Rb2PtC2 [P-3m1], (11-20) surface, 11.0 Å film by GGA-PBE -> surface energy per unit area 0.29 J m-2
CrN3Ti2 [I4/mmm, No. 139] by PET-OMat-S (machine-learned potential) -> lowest Γ-point phonon frequency excluding acoustic modes (imaginary reported as negative) 109.5 cm⁻¹
MoSSe3W [P3m1, No. 156], neutral Se vacancy (site 2 of 3), 24-atom supercell by PBE+D3(BJ) -> theoretical widest DOS gap near the Fermi level E_F 0.286 eV, theoretical electronic gap between occupied and empty levels 0.286 eV
CSiV2 [R-3m, No. 166], (11-20)-oriented surface, 5.7 Å thick film by GGA-PBE -> DOS within ~0.2 eV of E_F 0.820 states/eV per atom
MgO2Zn [R3m, No. 160], (11-20)-oriented surface, 4.9 Å thick film by PBE0@PBE -> theoretical VBM–CBM gap 4.54 eV [measured: MgO2Zn (alloy, P63mc): band gap = 4.5 eV (film)]
GeSi3 [C2/m], (100) surface, 12.6 Å film, hydrogen-capped by AM05 -> theoretical direct gap E_g,dir 0.945 eV
CCsNS [Pnma, No. 62] by r²SCAN -> mean atomic volume 26.7 Å³ per atom [measured: volume = 26.31 Å³/atom (diffraction)]
C5Si3Ti2 [P3m1, No. 156], neutral Si vacancy (site 1 of 3), 30-atom supercell by GGA-PBE (remark: doubtful: the moment doesn't fit the electron count, so bands are partly filled on this k-mesh) -> total spin moment per cell 0.880 μ_B, max. atomic spin moment m_s 0.174 μ_B
CuAu-type InMg, (110)-oriented surface, 13.7 Å thick film by LDA (remark: doubtful: it includes the strain energy of another functional's geometry) -> surface energy per unit area 0.70 J m-2
Mg2S3Sn [P-3m1, No. 164], (10-10)-oriented surface, 6.6 Å thick film by r²SCAN -> theoretical direct gap E_g,dir 2.752 eV
AlInN2 [R3m, No. 160], (11-20)-oriented surface, 6.7 Å thick film by GGA-PBE -> ⟨d_NN⟩ 1.915 Å, separation of the film's two opposite outermost atomic planes 5.407 Å, minimum interatomic distance 1.820 Å
STi [P-6m2, No. 187], (11-20)-oriented surface, 9.8 Å thick film by LDA -> surface energy per unit area 2.25 J m-2